Calculated properties

Ag1 Al2 Cu1 (Cmme)
functional: HSE06
remark: doubtful: it includes the strain energy of another functional's geometry
heat of formation: -0.03 eV/atom

In4As3Sb (R3m)
functional: GFN1-xTB (tight binding)
atomic volume: 29.7 Å3/atom

Au2 Sn1 Ti1 (P4/mmm)
functional: r2SCAN-L
heat of formation: -0.19 eV/atom

As2 Ga2 In2 P1 Sb1 (P2)
functional: SevenNet-l3i5 (machine-learned potential)
arithmetic mean of the Voigt and Reuss shear moduli: 25.88 GPa
VRH Young's modulus: 66.37 GPa
Poisson's ratio from the Hill-averaged bulk and shear moduli: 0.282
Vickers hardness HV from an empirical formula: 3.908 GPa
aggregate compressional wave velocity VP: 4.082 km/s
transverse acoustic velocity vT in polycrystalline form: 2.249 km/s

L10 NiPd (P4/mmm)
functional: PBEsol
remark: without LO-TO splitting
ω_max(Γ): 256 cm⁻¹

Al1 B1 In2 N4 (I4̄), uniaxially strained by +2% along [110]
functional: DD-RSH-CAM
computed band gap: 2.58 eV

D022 TaNi₃ (I4/mmm), (100) biaxial strain, ε = +1.2%
functional: r2SCAN
average DOS within approximately ±0.2 eV of the Fermi level: 0.368 states/eV per atom
⟨vF⟩: 4.485 10⁵ m/s
strain energy Es: 2.991 meV/atom
mean in-plane normal stress in the tension-positive convention: 3.223 GPa

La1 Ni2 P2 (I4/mmm)
functional: r2SCAN
ab-plane electron-phonon resistivity at 300 K: 38.58 μΩ-cm
c-axis ρe-ph at 300 K: 24.24 μΩ-cm
EPC constant λ: 0.449
electron mean free path λ (300 K): 5.735 nm
experiment: resistivity = 152 μΩ cm (polycrystal, 300 K, four-probe ac)

Nb1 Rh4 Sn2 V1 (Cmmm)
functional: HSE06
remark: not the ground state
energy relative to the composition-weighted average of VRh₂Sn and NbRh₂Sn in their I4/mmm forms: -34.57 meV/atom
Poisson's ratio from the Hill-averaged bulk and shear moduli: 0.302
aggregate compressional wave velocity VP: 5.654 km/s
transverse acoustic velocity vT in polycrystalline form: 3.011 km/s
Debye temperature from elastic wave velocities: 401.1 K

Ge2 Ni1 Y1 (R3̄m)
functional: HSE12
remark: without LO-TO splitting
ω_max(Γ): 253 cm⁻¹

Cd3 Mg1 S2 Se2 (R3m), P = 4.5 GPa
functional: r2SCAN
atomic volume: 24.6 Å3/atom

Se1 Sn1 Te1 (P3̄m1), at the lattice parameters of TiSeTe
functional: rVV10
average DOS within approximately ±0.2 eV of the Fermi level: 0.461 states/eV per atom